LDA run on AuZr2 in I4/mmm, tetragonal finished: density of states within about 0.2 eV of the Fermi energy = 0.539 states/eV per atom, mean magnitude of the group velocity on the Fermi surface = 4.366 10⁵ m/s
GGA-PBEsol run on Au2AgSn in P-6m2 (remark: doubtful) finished: lattice constant a = 4.213 Å, c-axis lattice parameter = 5.494 Å, mean nearest-neighbor separation = 2.752 Å
GGA-PBE run on ordered Si0.5Sn0.5 in Fm-3m, cubic, +1.5% biaxial strain in (001), no Poisson relaxation finished: computed band-gap energy = 0.00 eV
GFN1-xTB (tight binding) run on wurtzite aluminum arsenide in P6_3mc, hexagonal finished: lowest optical-branch frequency at the BZ center (negative for an imaginary mode) = 38.25 cm-1
SCAN run on Ni2OS in R-3m finished: net spin moment = 0.00 μB per atom
MACE-MPA-0 (machine-learned potential) run on TiTaCSi in R3m, rhombohedral finished: B_0 = 166 GPa
GGA-PBEsol run on Ni in Im-3m finished: average volume per atom = 10.5 A^3/atom; vs lab value: Ni (Fm-3m): volume 10.94 Å³/atom (293 K, diffraction)
GGA-PBEsol run on BIn3As4 in Amm2, orthorhombic finished: E_form = 0.07 eV atom⁻¹
rSCAN run on ordered Sn0.125Si0.875 in R3m, rhombohedral (remark: doubtful: the gap is so narrow that the bands may be crossed or inverted) finished: computed lowest direct band-gap energy E_dir = 0.580 eV
GGA-PBEsol run on O2-type LCO, -2.25% (0001) biaxial strain finished: lattice strain Δd/d_0 of the (0001) planes = 1.261 %
GGA-PBE run on LuYAl2O6 in Imm2 finished: density = 6.660 g cm⁻³, mean nearest-neighbor separation = 1.968 Å, lattice constant a = 5.238 Å, lattice constant b = 7.505 Å, c-axis lattice parameter = 5.250 Å, mean bond length between the Lu site and its 12 nearest neighbours = 2.651 Å
r²SCAN run on NbW3Se8 in P-6m2, hexagonal finished: density of states within about 0.4 eV of the Fermi energy = 0.206 states/eV per atom
EAM (force field) run on Ti2Co3Ag in R-3m, rhombohedral finished: average volume per atom = 14.5 A^3/atom
RPBE run on rock-salt titanium nitride finished: average volume per atom = 9.8 A^3/atom; vs lab value: volume 9.49 Å³/atom (diffraction)
PET-OMAD-S (machine-learned potential) run on C54-titanium disilicide finished: average volume per atom = 13.8 A^3/atom; vs lab value: volume 14.14 Å³/atom (diffraction)
MACE-MPA-0 (machine-learned potential) run on Cs2K3CuO2Te in P-4m2, tetragonal finished: arithmetic mean of the Voigt and Reuss shear moduli = 8.67 GPa, Hill Young's modulus E_H = 22.74 GPa, elastic modulus C11 = 32.43 GPa, elastic modulus C12 = 10.93 GPa, elastic modulus C13 = 13.62 GPa, elastic modulus C33 = 42.43 GPa
r²SCAN run on Cs2SrV4O12 in P4/mmm, tetragonal finished: average electron effective mass = 2.39 m_0
r²SCAN run on ZrGeO4 (zirconium germanate) in Pmn2_1, orthorhombic, +3% biaxial strain in (100), no Poisson relaxation finished: average electron effective mass = 0.38 m_0
optB88-vdW run on MoRuSi in F-43m, cubic finished: lowest optical-branch frequency at the BZ center (negative for an imaginary mode) = 224.3 cm-1
MACE-MPA-0 (machine-learned potential) run on La2NiSnO6 in P21/c, +1.5% biaxial strain in the (001) plane, other dimensions held finished: ΔE vs. the undeformed cell = 5.561 meV atom⁻¹, average in-plane stress (σ_xx + σ_yy)/2 (tensile > 0) = 4.326 GPa
GGA-PBEsol run on Pb2SnTiO6 in Fm-3m, -0.75% biaxial strain in the (001) plane finished: average electron effective mass = 0.27 m_0
GGA-PBEsol run on Fe3Co in Pm-3m, cubic (remark: doubtful) finished: density of states within about 0.2 eV of the Fermi energy = 1.567 states/eV per atom, mean magnitude of the group velocity on the Fermi surface = 3.238 10⁵ m/s, intraband plasma frequency ω_p (isotropic average) = 7.358 eV
rSCAN run on W (tungsten) in Im-3m, cubic finished: B_0 = 321 GPa; vs lab value: bulk modulus 308 GPa (bcc)
WC run on NbAl in I4_1/amd, tetragonal finished: density of states within about 0.2 eV of the Fermi energy = 0.573 states/eV per atom, mean magnitude of the group velocity on the Fermi surface = 4.276 10⁵ m/s